First-principles data

Q: What does HSE06 give for a neutral Ti vacancy in TiCr2O4 (C2/c) (28-atom supercell)?
A: The calculated widest gap near the Fermi level is 2.412 eV, the calculated gap between filled and empty levels is 2.412 eV, the net spin moment of the cell is 0.000 μB and the largest spin moment on one atom is 3.104 μB.

Task: estimate the BLYP result for the (100) face of Hf5N4 (I4/m) (3.5 Å thick layer).
Answer: work function 2.08 eV

Task: estimate the r²SCAN result for ScTbGe (I4/mmm).
Answer: volume 23.3 Å³ per atom

Q: What does r2SCAN+D3(BJ)-ATM give for the (110) face of HfGeO4 (I4_1/amd) (11.8 Å thick layer)?
A: The ionization potential is 8.14 eV.

Task: estimate the SG4 result for Ga3CuBa2Ge4 (C222).
Answer: density of states within about 0.4 eV of the Fermi level 0.322 states/eV per atom

Task: estimate the r²SCAN result for Ga2Ir2La (P4/nmm).
Answer: energy of formation -0.85 eV per atom

Task: estimate the GGA-PBEsol result for the (11-20) surface of UBi2O6 (P-3m1) (7.8 Å film).
Answer: ionization potential 5.39 eV

Q: What does LAK give for Sr2Mg2GaSn (Pmc21)?
A: The calculated band gap is 0.00 eV.

Q: What does PBEsol+SOC give for Ge at the vanadium position in V2Mg3O8 (Cmce) (1 of 4 replaced)?
A: The net spin moment of the cell is 1 μB, the largest spin moment on one atom is 0.263 μB and the largest orbital moment on one atom, in size is 0.003 μB.

Task: estimate the GGA-PBEsol result for a (100) film of SrIrNiSb2 (about 11 Å thick (on the ordered crystal's own axes)).
Answer: work function 4.00 eV

Task: estimate the GGA-PBEsol result for YMgGe (I4/mmm).
Answer: volume 21.7 Å³ per atom

Task: estimate the HSE06+D3(BJ) result for a neutral Sn vacancy (site 5 of 5) in Sn7ZnO8 (Amm2) (32-atom cell, from the pure elements) (remark: doubtful: it includes the strain energy of another functional's geometry).
Answer: defect formation energy 3.39 eV

Task: estimate the HSE06 result for wurtzite-stannite CdCu2GeS4 (Pmn2_1).
Answer: calculated widest gap near the Fermi level 1.718 eV and calculated gap between filled and empty levels 1.718 eV
In experiments on CdCu2GeS4 (Pmn21), the band gap is 2.05 eV (orthorhombic wurtzite-like, quoted from earlier experiment).

Q: What does r²SCAN give for Al at the Cd position (site 3 of 3) in HgCdTe2 (P3m1) (1 of 9 replaced)?
A: The lattice constant a is 4.662 Å, the lattice constant c is 22.57 Å, the mean distance from the doped site to its 4 nearest neighbours is 2.674 Å and the change in volume per atom is -0.014 %.

Task: estimate the HISS result for the (110) face of ZnHgSSe (P222_1) (12.2 Å thick layer).
Answer: ionization potential 6.48 eV

Q: What does GGA-PBEsol give for Nb2BaNaO6 (P4/mmm)?
A: The bulk modulus is 190 GPa.

Task: estimate the MACE-MPA-0 (machine-learned potential) result for Np2NSb (R-3m).
Answer: elastic constant C44 50.79 GPa, Poisson's ratio (Hill average) 0.365, longitudinal speed of sound in a polycrystal 3.063 km/s, transverse speed of sound in a polycrystal 1.411 km/s and elastic Debye temperature 173.9 K

Q: What does HSE06 give for Sb at the Te position in HgAg2GeS2Te2 (Fmm2) (1 of 8 replaced)?
A: The density of states within about 0.4 eV of the Fermi level is 0.094 states/eV per atom.

Task: estimate the HSE06 result for the (10-11) surface of SrMg2F6 (P-31m) (13.6 Å film) (remark: doubtful: it includes the strain energy of another functional's geometry).
Answer: surface energy 0.53 J/m²

Task: estimate the PBEsol+DMFT result for Ga2Co (Fm-3m).
Answer: calculated band gap 0.00 eV

Q: What does v2-sregTM give for a two-dimensional (2D) nanosheet of Pt2TaS2Se4 (Cm) (2 ML)?
A: The density of states within about 0.2 eV of the Fermi level is 0.446 states/eV per atom.

Task: estimate the GGA-PBEsol result for the (11-20) face of Ga2Cu2MgSr (P-3m1) (8.5 Å thick layer).
Answer: work function 3.74 eV

Task: estimate the HSE06 result for the (001) face of GaHg2CsSe4 (I222) (4.6 Å thick layer).
Answer: calculated band gap 3.13 eV

Q: What does r2SCAN+SOC give for the (010) face of RuTaTi4 (C2/m) (11.1 Å thick layer)?
A: The density of states within about 0.2 eV of the Fermi level is 1.171 states/eV per atom.

Task: estimate the MS2 result for AlSc2Cu3SiSe8 (P-4) (remark: doubtful: it includes the strain energy of another functional's geometry).
Answer: energy of formation -0.76 eV per atom

Q: What does r2SCAN+D3(BJ) give for Ir6Ti6Zr5Y (P-1) (pair in the close arrangement) (remark: doubtful: it includes the strain energy of another functional's geometry)?
A: The interaction energy of the pair (negative for attraction) is -0.080 eV.

Q: What does BEEF-vdW give for a neutral Si vacancy (site 3 of 4) in Si4GeSn3 (P3m1) (32-atom cell)?
A: The density of states within about 0.4 eV of the Fermi level is 0.141 states/eV per atom.

Q: What does MACE-MPA-0 (machine-learned potential) give for Co3Cr (P6_3/mmc)?
A: The volume is 10.7 Å³ per atom.

Q: What does MACE-MPA-0 (machine-learned potential) give for NiVBaAs2 (I-4m2)?
A: The elastic constant C44 is 34.12 GPa, the Poisson's ratio (Hill average) is 0.290, the longitudinal speed of sound in a polycrystal is 4.330 km/s, the transverse speed of sound in a polycrystal is 2.353 km/s and the elastic Debye temperature is 282.2 K.

Task: estimate the HSE06 result for Ge at the Mg position in AlB2-type MgB2 (1 of 8 replaced).
Answer: density of states within about 0.4 eV of the Fermi level 0.174 states/eV per atom

Task: estimate the rMS-RPBEl result for the (10-10) face of Sn2Al3CoY3 (P-62m) (18.6 Å thick layer).
Answer: density of states within about 0.2 eV of the Fermi level 0.391 states/eV per atom

Task: estimate the PBEsol+U result for the (010) face of NpLi2Na2O5 (Cm) (6.7 Å thick layer).
Answer: net moment 0.10 μB per atom